Calculated properties

With optB88-vdW, we obtain for Hf4C2AsTe in P-6m2 a volume of 16.8 Å³ per atom.

Calculations on LuRhH6 in R-3m with SevenNet-0 (machine-learned potential) yield a volume of 8.6 Å³ per atom.

Calculations on NbIrGe in P-6m2 with DFT (r2SCAN) yield a volume of 15.4 Å³ per atom. In the lab, NbIrGe (Pnma) shows a volume of 15.52 Å³/atom (diffraction).

With r2SCAN+SOC, we obtain for AlMo2TiC2 MAX phase a volume of 12.1 Å³ per atom.

With DFT (r2SCAN), we obtain for MgBeZn2Se4 in R3m a volume of 22.2 Å³ per atom.

With r2SCAN+rVV10, we obtain for WO2Cl2 in Pmc21 (-3% biaxial strain in the (100) plane) a volume of 22.3 Å³ per atom.

Calculations on BaAuZn2Sn in I4mm with DFT (r2SCAN) yield a volume of 24.1 Å³ per atom.

With DFT (LDA), we obtain for YBa2O4 in I4/mmm a volume of 17.4 Å³ per atom.

With MACE-MPA-0 (machine-learned potential), we obtain for SnNi3N in Pm-3m (-3% biaxial strain in the (111) plane) a volume of 11.7 Å³ per atom.

With HSE12s, we obtain for NbO in Pm-3m a volume of 12.2 Å³ per atom. In the lab, it shows a volume of 12.44 Å³/atom (diffraction).

With hybrid DFT (HSE06), we obtain for SrRh3Ga2 in P6/mmm a volume of 17.7 Å³ per atom.

With Tersoff (force field), we obtain for GeSi2 in I-4m2 (-1% biaxial strain in the (001) plane) a volume of 20.6 Å³ per atom.

With DFT (r2SCAN), we obtain for ordered Si0.1Ge0.9 in I-4m2 a volume of 22.5 Å³ per atom.

Calculations on Li2CN2 in I4/mmm with DFT (r2SCAN) yield a volume of 11.8 Å³ per atom. Measurements on it find a volume of 11.78 Å³/atom (diffraction).

Calculations on V2NbTa3N6 in P-6 with r2SCAN+SOC yield a volume of 10.7 Å³ per atom.

With BEEF-vdW, we obtain for Gd2La2ON3 in Pm a volume of 16.9 Å³ per atom.